Ta$_{5}$W (C2/m)
functional: r²SCAN+D3(BJ)
volume: 17.4 Å³/atom

CsK$_{3}$H$_{4}$O$_{4}$ (P1)
functional: HSE06+BSE
refractive index at 589 nm with excitons: 1.734

TiSe2 (R-3m)
functional: rVV10
volume: 23.2 Å³/atom
experiment: TiSe2 (P-3m1): volume = 21.80 Å³/atom (diffraction)

C$_{5}$Ge$_{3}$Si$_{2}$ (R3m)
functional: AM05
theoretical band gap: 0.00 eV

CdBe$_{7}$S$_{5}$Se$_{3}$ (P3m1), (0001) plane strained biaxially by +1.5%
functional: DD-r²SCANH
theoretical band gap: 3.61 eV

Na$_{3}$Cl$_{2}$Br (P$\bar{3}$m1)
functional: HSE06
theoretical smallest direct gap: 5.496 eV

RuSbAs (Pmn2$_{1}$), at the lattice parameters of NiSbAs
functional: PET-OMat-S (machine-learned potential)
lowest optical phonon at the zone centre (negative if imaginary): 73.49 cm⁻¹

InGaSe$_{2}$ (P3m1)
functional: HSE06+D3
lattice constant a: 3.885 Å
lattice constant c: 16.78 Å
density: 5.185 g/cm³
mean distance to the nearest neighbour: 2.553 Å
shortest distance from Ga to its first shell of neighbours: 2.498 Å
longest distance from Ga to its first shell of neighbours: 2.623 Å